tetragonal TiHfSrBaO$_6$ in P4/nmm, no. 129, -2.25% (001) biaxial strain / DFT (LDA) (remark: doubtful) / conduction-band effective mass: 0.59 m₀
trigonal Zr$_2$Si$_3$C$_3$Sn$_2$ in P3m1, no. 156, at p = 6 GPa / DFT-r2SCAN / calculated VBM–CBM gap: 0.00 eV
Ruddlesden–Popper Nb$_2$SrLi$_2$O$_7$ in I4/mmm, no. 139, +2% (001) biaxial strain / DFT-PBE / unit-cell parameter a: 4.059 Å / lattice parameter c: 17.89 Å / mass per unit volume: 4.500 g/cm³ / mean nearest-neighbour (NN) spacing: 2.057 Å / minimum distance from Nb to its nearest neighbors: 1.869 Å / d$_{max}$ from Nb to its first coordination shell: 2.076 Å; vs experiment: unstrained Nb2SrLi2O7 (I4/mmm): a = 3.958, c = 18.011 Å (diffraction)
CuAu-ordered Ga$_{0.5}$Al$_{0.5}$N / DFT-PBEsol / minimum optical phonon frequency ω$_{min}$ at the Γ point (imaginary modes negative): 251.5 cm^-1 / mean electronic dielectric constant ε$_∞$: 5.186 / direction-averaged n(0): 2.277 / Δn (n$_e$ − n$_o$): -0.004; vs experiment: Ga0.5Al0.5N (alloy, P63mc): electronic permittivity = 4.4 (film, in the basal plane, infrared ellipsometry)
hexagonal Ga$_2$SbCl in P$\bar{6}$m2, no. 187 / rev-vdW-DF2 / electronic DOS in a window of about ±0.2 eV centered on the Fermi energy: 0.260 states/eV per atom
hexagonal Ir$_2$Co$_3$Cr$_3$ in P$\bar{6}$m2, no. 187, +1.6% (0001) biaxial strain / PET-MAD-S 1.6 (machine-learned potential) / atomic volume: 11.8 A^3/atom
cubic TiSi in Pm$\bar{3}$m, no. 221 / DFT (LDA) / atomic volume: 14.2 A^3/atom
tetragonal ordered Mg$_{0.4}$Zn$_{0.6}$O in I$\bar{4}$m2, no. 119, -1.5% [001] uniaxial strain / rigid-ion Morse (force field) / strain energy: 0.303 meV atom⁻¹ / axial stress under uniaxial loading (tensile positive): -0.519 GPa
MgAuSn in F-43m, on the lattice of MgCuSn / DFT-PBE / electronic DOS in a window of about ±0.2 eV centered on the Fermi energy: 0.319 states/eV per atom / ⟨v$_F$⟩: 10.61 10⁵ m/s / modulus of rigidity (Hill average): 32.10 GPa / VRH Young's modulus: 88.58 GPa / c$_{11}$: 158.3 GPa / c$_{12}$: 104.9 GPa
monoclinic AlGa$_4$In$_3$P$_8$ in Pm, no. 6 / HSE06+D3(BJ)-ATM / calculated E$_g$ (direct): 1.871 eV
ReWSe4, sheet / WC / electronic DOS in a window of about ±0.2 eV centered on the Fermi energy: 0.300 states/eV per atom
hexagonal Pd$_2$Si in P6$_3$/mmc, no. 194 / DFT (LDA) / mass per unit volume: 9.800 g/cm³ / mean nearest-neighbour (NN) spacing: 2.509 Å / unit-cell parameter a: 4.131 Å / lattice parameter c: 5.523 Å / avg. 1NN shell distance (Pd site): 2.712 Å; vs experiment: Pd2Si (hexagonal, large cell, P-62m): density = 9.46 g/cm³